At the r2SCAN+rVV10 level, ordered In0.25Ga0.75Se (space group #186) shows a shear elastic modulus of 18.4 GPa, an E-modulus of 46.1 GPa, a Poisson's ratio ν of 0.25, a ρ_calc of 5.17 g cm⁻³, a bulk modulus B of 26.3 GPa and an elastic anisotropy (universal index) of 2.6. According to r2SCAN+rVV10, Sr2Sc2Sb2S (space group I4/mmm) has a Sr 4d projected DOS at the Fermi level (states/eV per Sr atom) of 0.73, a Sc 3d projected DOS at the Fermi level (states/eV per Sc atom) of 1.44, a Sb 5s projected DOS at the Fermi level (states/eV per Sb atom) of 0.008, a Sb 5p projected DOS at the Fermi level (states/eV per Sb atom) of 0.091 and a S 3p projected DOS at the Fermi level (states/eV per S atom) of 0.060. According to r²SCAN, Ba2Ag5Sn3 (space group #72) has a Ba 5d projected DOS at the Fermi level (states/eV per Ba atom) of 0.55, an Ag 4d projected DOS at the Fermi level (states/eV per Ag atom) of 0.068, a Sn 5s projected DOS at the Fermi level (states/eV per Sn atom) of 0.039 and a Sn 5p projected DOS at the Fermi level (states/eV per Sn atom) of 0.73. At the r2SCAN+rVV10 level, HgIn2TeS3 (space group #1) shows a hole effective mass at 4° from [11−1] of 0.22 m0, a hole effective mass at 15° from [111] of 1.3 m0 and a hole effective mass at 12° from [1−10] of 3.0 m0. According to r²SCAN, Pr3Rh4Sn13 (space group #223) has a Sn 5p orbital occupancy per atom of 2.5 and a DOS-weighted average of E − EF over occupied Sn 5p states of -3.19 eV. According to r2SCAN+rVV10 shifted to the HSE06 gap, K4La3PrSe8 (space group #166) has an index of refraction at 589 nm for light polarized perpendicular to the c-axis of 2.47 and a nc(589 nm) of 2.29. According to r2SCAN+rVV10 shifted to the HSE06 gap, C9H10Br3NO (space group #2) has a long-wavelength limit of the optical refractive index n∞ of 1.78, a high-frequency relative permittivity of 3.16, a n at 589 nm of 1.81, a double refraction at long wavelengths of 0.182, an optical anisotropy Δn (589 nm) of 0.199 and a V-number of 39. According to r²SCAN, Zr2Ti3In3 (space group #71) has a shortest Ti–Ti distance of 2.95 Å, a shortest Ti–In bond length of 3.01 Å and a shortest Zr–Zr distance of 3.04 Å. Measurements on SrDy2CuO5 (Pnma) find a volume of 13.41 Å³/atom (diffraction). At the r²SCAN level, SrDy2CuO5 (space group Pnma) shows a cell volume per atom of 13 Å3/atom. According to HSE, Li2CaTa2O7 (space group #139) has a theoretical minimum direct band gap of 4.20 eV, a theoretical Eg (with SOC) of 3.65 eV and a theoretical minimum direct band gap with spin-orbit coupling of 4.12 eV. At the r²SCAN level, Ca2Mg3Ni2 (space group C2/m) shows a bulk modulus K of 47 GPa. According to r²SCAN, La2Ni7Ga12 (space group #174) has a Ga 4s orbital occupancy per atom of 1.1, a DOS-weighted average of E − EF over occupied Ga 4s states of -6.82 eV, a Ga 4p orbital occupancy per atom of 2.2 and a DOS-weighted average of E − EF over occupied Ga 4p states of -3.88 eV. According to r2SCAN+rVV10, SrLaRh (space group #156) has an average partial charge on strontium by Bader partitioning of 1.06 e, an average partial charge on lanthanum by Bader partitioning of 0.77 e and an average partial charge on rhodium by Bader partitioning of -1.84 e. At the r²SCAN level, BaAg2SnGe (space group #129) shows a Ba 5d projected DOS at the Fermi level (states/eV per Ba atom) of 0.44, an Ag 4d projected DOS at the Fermi level (states/eV per Ag atom) of 0.096, a Sn 5s projected DOS at the Fermi level (states/eV per Sn atom) of 0.085, a Sn 5p projected DOS at the Fermi level (states/eV per Sn atom) of 0.48, a Ge 4s projected DOS at the Fermi level (states/eV per Ge atom) of 0.033 and a Ge 4p projected DOS at the Fermi level (states/eV per Ge atom) of 0.80. At the r2SCAN+rVV10 level, CaCu (space group #194) shows an average partial charge on calcium by Bader partitioning of 1.02 e and an average partial charge on copper by Bader partitioning of -1.02 e. According to r²SCAN, TiSnO4 (space group #8) has a dE_g/dP of 3.8 meV/GPa, a theoretical volumetric deformation potential of the energy gap of -0.74 eV, a theoretical derivative of the smallest direct gap with respect to ln V of -0.74 eV and a bulk modulus B of 192 GPa. At the r²SCAN level, CaPdGa2Ge (space group #44) shows an ε2 at 0.5 eV excluding the intraband (Drude) term of 15, an ε2 at 0.75 eV excluding the intraband (Drude) term of 19, an ε2 at 1 eV excluding the intraband (Drude) term of 20, an ε2 at 1.25 eV excluding the intraband (Drude) term of 21, an ε2 at 1.5 eV excluding the intraband (Drude) term of 17 and an ε2 at 2 eV excluding the intraband (Drude) term of 18. According to r²SCAN, LaTc2Si2B (space group #123) has a shortest Tc–B bond length of 2.12 Å, a shortest Tc–Si bond length of 2.53 Å and a shortest La–B bond length of 2.70 Å. At the r2SCAN+rVV10 level, Rb2RuBr6 (space group #225) shows an effective density of states for holes at T = 300 K of 3.3e+20 cm^-3, an energy separation to the next valence band of the same spin of 0.57 eV and an energy spacing ΔE between the α- and β-spin valence-band tops of 0.51 eV. According to r²SCAN, Sr3Pd2Ag9 (space group Immm) has a maximum ρλ over the transport axes of 20.2 ×10⁻¹⁶ Ω m². At the r²SCAN level, WMnB (space group #12) shows a density of states at the Fermi energy of 0.30 per eV per atom. At the r²SCAN level, Y5CoAg2 (space group #55) shows an E_form of -0.2 eV atom⁻¹. At the r²SCAN level, Na2AgPdF6 (space group #1) shows an average partial charge on sodium by Bader partitioning of 0.91 e, an average partial charge on silver by Bader partitioning of 0.88 e, an average partial charge on palladium by Bader partitioning of 1.53 e and an average partial charge on fluorine by Bader partitioning of -0.71 e. According to r²SCAN, Cr5Te4Se4 (space group #12) has a bulk modulus K of 50 GPa.